Calculated properties

Measurements on NiTiO3 (R-3) find an ordered moment of 2.3 μB (for Ni, neutron diffraction). When ilmenite nickel titanate is calculated with HSE06 hybrid DFT (remark: not the ground state), the calculated maximum gap around the Fermi energy is 4.070 eV, the calculated gap between the highest occupied and lowest unoccupied levels is 4.070 eV and the largest local spin magnetic moment μ_spin is 1.740 μB.
When La2ZnPtO6 (P21/c, monoclinic) is calculated with r2SCAN meta-GGA, the calculated maximum gap around the Fermi energy is 2.101 eV and the calculated gap between the highest occupied and lowest unoccupied levels is 2.101 eV.
We ran DD-RSH-CAM on P_O (site 6 of 6) in Ca2LaNbO6 (Pc, monoclinic) (sublattice concentration 1/24) and found that its calculated maximum gap around the Fermi energy is 2.615 eV, its calculated gap between the highest occupied and lowest unoccupied levels is 2.615 eV, its total magnetic moment per cell is 1 μB and its largest local spin magnetic moment μ_spin is 0.468 μB.
When HfSeH2 (R3m) is calculated with HISS, the calculated maximum gap around the Fermi energy is 1.540 eV and the calculated gap between the highest occupied and lowest unoccupied levels is 1.540 eV.
Experimentally, undoped AsS (P21/c) has a band gap of 2.4 eV (single crystal, photoconductivity threshold). We ran rVV10 on O_S (site 1 of 2) in arsenic monosulfide (P212121, orthorhombic) (sublattice concentration 1/16) and found that its calculated maximum gap around the Fermi energy is 1.294 eV and its calculated gap between the highest occupied and lowest unoccupied levels is 1.294 eV.
Measurements on In0.2Ga0.8N (alloy, P63mc) find a band gap of 2.66 eV (film, 45 nm, band-edge photoluminescence peak). We ran GW (G₀W₀@r²SCAN) on ordered In0.2Ga0.8N (Imm2, orthorhombic) and found that its calculated maximum gap around the Fermi energy is 2.053 eV and its calculated gap between the highest occupied and lowest unoccupied levels is 2.053 eV.
When a neutral O interstitial in MgCdSSe (Cm) (36-atom cell) is calculated with GGA-PBEsol, the calculated maximum gap around the Fermi energy is 1.589 eV and the calculated gap between the highest occupied and lowest unoccupied levels is 1.589 eV.
When Te substituting for Se in BeAg2SiSe4 (I-4) (1 in 16) is calculated with HSE06 hybrid DFT, the calculated maximum gap around the Fermi energy is 2.371 eV and the calculated gap between the highest occupied and lowest unoccupied levels is 2.371 eV.
When Hg substituting for Cd in Cd2Si2PAs3 (C2) (1 in 8) is calculated with HSE06 hybrid DFT, the calculated maximum gap around the Fermi energy is 1.631 eV and the calculated gap between the highest occupied and lowest unoccupied levels is 1.631 eV.
When neutral Se_Te (site 3 of 3) in MgZn3SeTe3 (R3m, rhombohedral) (calculated in a cell of 32 atoms) is calculated with HSE06 hybrid DFT, the calculated maximum gap around the Fermi energy is 2.084 eV and the calculated gap between the highest occupied and lowest unoccupied levels is 2.084 eV.
Experiment gives GaN (P63mc) a band gap of 3.45 eV (298 K, direct). We ran r²SCAN+rVV10 on wurtzite gallium nitride and found that its calculated maximum gap around the Fermi energy is 2.356 eV and its calculated gap between the highest occupied and lowest unoccupied levels is 2.356 eV.
Measurements on HgSe (F-43m) find a band gap of 0.0 eV (zero-gap material). When cinnabar-type mercury selenide (P3221, trigonal) is calculated with HSE06 hybrid DFT, the calculated maximum gap around the Fermi energy is 1.474 eV and the calculated gap between the highest occupied and lowest unoccupied levels is 1.474 eV.
Measurements on PbSe0.5Te0.5 (alloy, Fm-3m) find a band gap of 0.3 eV (300 K, optical gap). When ordered PbSe0.5Te0.5 (Pmn21, orthorhombic) is calculated with HSE06 hybrid DFT, the calculated maximum gap around the Fermi energy is 0.982 eV and the calculated gap between the highest occupied and lowest unoccupied levels is 0.982 eV.
When undoped MgGeP2 (sphalerite, F-43m) is measured, the band gap is 2.0 eV. We ran HSE06 hybrid DFT on Ag_Ge in chalcopyrite magnesium germanium phosphide (with 12.5% silver) (remark: doubtful: the run may have ended in a false, metastable or unconverged electronic or spin state) and found that its calculated maximum gap around the Fermi energy is 1.593 eV, its calculated gap between the highest occupied and lowest unoccupied levels is 0.000 eV, its total magnetic moment per cell is 0.999 μB and its largest local spin magnetic moment μ_spin is 0.109 μB.
We ran HSE06 hybrid DFT on neutral v_O in Rb3OI (P63/mmc, hexagonal) (calculated in a cell of 30 atoms) (remark: doubtful) and found that its calculated maximum gap around the Fermi energy is 1.591 eV, its calculated gap between the highest occupied and lowest unoccupied levels is 0.000 eV and its total magnetic moment per cell is 0.001 μB.
In the lab, undoped ZnSnO3 (R3c) shows a band gap of 3.4 eV. We ran DD-RSH-CAM on Na_Sn in LiNbO3-type zinc metastannate (sublattice concentration 1/8) and found that its calculated maximum gap around the Fermi energy is 1.600 eV, its calculated gap between the highest occupied and lowest unoccupied levels is 1.481 eV, its total magnetic moment per cell is 3 μB and its largest local spin magnetic moment μ_spin is 0.627 μB.
When a neutral F interstitial in Mg5VO6 (C2/m) (36-atom cell) is calculated with HSE06 hybrid DFT (remark: doubtful), the calculated maximum gap around the Fermi energy is 1.618 eV.
In experiments on Ag2CdGeS4 (Pna21), the band gap is 2.32 eV (UV/vis/NIR diffuse reflectance). We ran evGW0@r²SCAN on Ag2CdGeS4 (Pmn21) and found that its calculated maximum gap around the Fermi energy is 1.585 eV and its calculated gap between the highest occupied and lowest unoccupied levels is 1.585 eV.
When neutral O_i in ordered In0.5Ga0.5F3 (P-31c, trigonal) (calculated in a cell of 48 atoms) is calculated with DD-r²SCANH, the calculated maximum gap around the Fermi energy is 8.623 eV and the calculated gap between the highest occupied and lowest unoccupied levels is 8.623 eV.
When Ga2AlSb3 (Cc) is calculated with GGA-PBEsol, the calculated maximum gap around the Fermi energy is 0.477 eV and the calculated gap between the highest occupied and lowest unoccupied levels is 0.477 eV.
We ran HSE06 hybrid DFT on neutral Va_O in RbH4VO2F4 (C2/c, monoclinic) (calculated in a cell of 24 atoms) (remark: doubtful) and found that its calculated maximum gap around the Fermi energy is 3.220 eV.
We ran OFR2 on Sn_Tl in Li2AgTlCl6 (R3, rhombohedral) (sublattice concentration 1/4) and found that its calculated maximum gap around the Fermi energy is 2.434 eV and its calculated gap between the highest occupied and lowest unoccupied levels is 0.000 eV.
We ran r2SCAN meta-GGA on neutral v_Hg (next to 1 S and 3 Se) in Cd4Hg3S6Se (R3m, rhombohedral) (calculated in a cell of 42 atoms) and found that its calculated maximum gap around the Fermi energy is 0.417 eV and its calculated gap between the highest occupied and lowest unoccupied levels is 0.000 eV.
When LiTaRuSi (F-43m, cubic) is calculated with HSEsol, the calculated maximum gap around the Fermi energy is 1.105 eV and the calculated gap between the highest occupied and lowest unoccupied levels is 1.105 eV.
In experiments on undoped GeO2 (rutile, P42/mnm), the band gap is 4.68 eV. When Te_Ge in rutile germanium dioxide (P42/mnm, tetragonal) (with 12.5% tellurium) is calculated with HSE06 hybrid DFT, the calculated maximum gap around the Fermi energy is 1.684 eV and the calculated gap between the highest occupied and lowest unoccupied levels is 1.684 eV.
When neutral Va_Se (site 6 of 7) in a sheet of V2Pt3S3Se7 (calculated in a cell of 30 atoms) is calculated with HSE06 hybrid DFT, the calculated maximum gap around the Fermi energy is 0.543 eV, the calculated gap between the highest occupied and lowest unoccupied levels is 0.543 eV, the total magnetic moment per cell is 4 μB and the largest local spin magnetic moment μ_spin is 1.349 μB.
We ran vdW-DF2 on a neutral Zn vacancy in MgCd2ZnTe4 (Pmm2) (32-atom cell) and found that its calculated maximum gap around the Fermi energy is 1.146 eV and its calculated gap between the highest occupied and lowest unoccupied levels is 0.000 eV.
When O_P (site 3 of 4) in Ga4Al3P7 (I-4m2, tetragonal) (with 14.3% oxygen) is calculated with r2SCAN meta-GGA, the calculated maximum gap around the Fermi energy is 0.557 eV and the calculated gap between the highest occupied and lowest unoccupied levels is 0.000 eV.
When undoped Cu2ZnGeS4 (orthorhombic, Pmn21) is measured, the band gap is 2.1 eV. We ran r2SCAN meta-GGA on In_Ge in orthorhombic copper zinc germanium sulfide (sublattice concentration 1/4) and found that its calculated maximum gap around the Fermi energy is 0.904 eV and its calculated gap between the highest occupied and lowest unoccupied levels is 0.000 eV.
Experimentally, In0.25Ga0.75N (alloy, P63mc) has a band gap of 2.55 eV (film, 105 nm, 295 K, optical transmission). When neutral v_Ga (site 1 of 2) in ordered In0.25Ga0.75N (Pmm2, orthorhombic) (calculated in a cell of 32 atoms) is calculated with HSE06 hybrid DFT (remark: doubtful), the calculated maximum gap around the Fermi energy is 0.846 eV.
When Bi6As2SbS11 (P1, triclinic) (distant pair) is calculated with PBE0-1/3 (remark: doubtful: the cells may differ in a second way, such as a distortion that only some of them made, so their differences needn't come from the stated change), the calculated maximum gap around the Fermi energy is 2.095 eV and the calculated gap between the highest occupied and lowest unoccupied levels is 2.095 eV.
When undoped ZnS (2H, P63mc) is measured, the band gap is 3.91 eV (2 K, gap at Gamma). When B substituting for Zn in wurtzite ZnS (P63mc) (1 in 18) is calculated with HSE06 hybrid DFT, the calculated maximum gap around the Fermi energy is 2.966 eV and the largest local spin magnetic moment μ_spin is 0.073 μB.